Formula, Space group, Functional, Cell volume per atom [Å³/atom], lab value
Ba₃RhIn, #6, r2SCAN meta-GGA, 40.4, -
TaVPt₂, #65, r2SCAN meta-GGA, 15.3, -
Ag₂V₂O₇, #12, r2SCAN meta-GGA, 13.7, -
Mn₂Pd₃Au₆, #12, r2SCAN meta-GGA, 16.3, -
Rh2PdInB, P4/mmm, r2SCAN meta-GGA, 14.1, -
epsilon-VO(PO₄), #9, r2SCAN meta-GGA, 11.7, VO(PO4) (Pnma): volume 11.87 Å³/atom (diffraction)
AuSi, #12, r2SCAN meta-GGA, 19.1, -
SrY₄Si₃O₁₃, #173, r2SCAN meta-GGA, 12.5, -
NdAl₃Br₁₂, #152, r2SCAN+rVV10, 34.9, -
Ta₃RuN, #63, r2SCAN meta-GGA, 14.4, -
Ba₃MgGe₂O₈, #164, r2SCAN meta-GGA, 15.0, -
Tl₂U₃NpO₁₂, #166, r2SCAN+U, 20.1, -
Ga₂GeTe₄, #121, r2SCAN+rVV10, 32.6, -
PuOCl, #166, r2SCAN+rVV10, 20.9, PuOCl (P4/nmm): volume 18.22 Å³/atom (diffraction)
K₄Pa₃NpN₈, #166, r2SCAN meta-GGA, 17.7, -
BaRh₄As₁₂, #204, r2SCAN meta-GGA, 18.9, -